* Co6 Nb1 Ti1 (No. 187): PBEsol density 9.085 g/cm³, mean distance to the nearest neighbour 2.441 Å, lattice constant a 5.063 Å, lattice constant c 4.071 Å, mean distance from the Nb site to its 12 nearest neighbours 2.542 Å
* rock-salt CaS (No. 225): PBEsol density 2.683 g/cm³, mean distance to the nearest neighbour 2.816 Å, lattice constant a 5.632 Å, mean distance from the S site to its 6 nearest neighbours 2.816 Å [observed: density = 2.61 g/cm³ (cubic, theoretical density), a = 5.689 Å (powder, X-ray diffraction)]
* K1 Li1 S1 (No. 129): PBEsol density 2.057 g/cm³, mean distance to the nearest neighbour 2.727 Å, lattice constant a 4.272 Å, lattice constant c 6.911 Å, mean distance from the S site to its 4 nearest neighbours 2.502 Å [observed: a = 4.318, c = 6.962 Å (X-ray diffraction)]
* Heusler TiNi2Ga: PBEsol density 7.963 g/cm³, mean distance to the nearest neighbour 2.515 Å, lattice constant a 5.809 Å, mean distance from the Ti site to its 8 nearest neighbours 2.515 Å [observed: a = 5.88 Å (diffraction)]
* Na2Li (I4/mcm): PBEsol density 0.923 g/cm³, mean distance to the nearest neighbour 3.258 Å, lattice constant a 7.798 Å, lattice constant c 6.262 Å, mean distance from the Li site to its 10 nearest neighbours 3.284 Å
* wurtzite MgO: PBEsol density 2.824 g/cm³, mean distance to the nearest neighbour 1.975 Å, lattice constant a 3.302 Å, lattice constant c 5.019 Å, mean distance from the Mg site to its 4 nearest neighbours 1.980 Å [observed: MgO (periclase, Fm-3m): density = 3.58 g/cm³ (298 K)]
* CsCl-type PdCa: PBEsol density 5.817 g/cm³, mean distance to the nearest neighbour 3.006 Å, lattice constant a 3.471 Å, mean distance from the Ca site to its 8 nearest neighbours 3.006 Å [observed: a = 3.518 Å (cP2)]
* B2 MgAg (Pm-3m), +0.8% biaxial strain in the (110) plane: PBEsol density 6.130 g/cm³, mean distance to the nearest neighbour 2.842 Å, shortest distance from Mg to its first shell of neighbours 2.842 Å, longest distance from Mg to its first shell of neighbours 2.867 Å, strain normal to the (110) plane -0.526 % [observed: unstrained MgAg (Pm-3m): density = 6.042 g/cm³ (single crystal, 298 K)]
* perovskite Ti3AlC, (001) plane strained biaxially by -1.5%: r2SCAN density 4.290 g/cm³, mean distance to the nearest neighbour 2.231 Å, shortest distance from Ti to its first shell of neighbours 2.052 Å, longest distance from Ti to its first shell of neighbours 2.098 Å, strain normal to the (001) plane 0.687 %
* zinc-blende BAs: PBEsol density 5.221 g/cm³, mean distance to the nearest neighbour 2.069 Å, lattice constant a 4.778 Å, mean distance from the As site to its 4 nearest neighbours 2.069 Å [observed: density = 5.22 g/cm³, a = 4.783 Å (zincblende, single crystal)]
* 2H-AgCoO2: PBEsol density 7.717 g/cm³, mean distance to the nearest neighbour 1.948 Å, lattice constant a 2.843 Å, lattice constant c 12.22 Å, mean distance from the Co site to its 6 nearest neighbours 1.895 Å
* MoRhAl2 (P4/mmm): PBEsol density 7.486 g/cm³, mean distance to the nearest neighbour 2.635 Å, lattice constant a 4.416 Å, lattice constant c 2.876 Å, mean distance from the Mo site to its 12 nearest neighbours 2.756 Å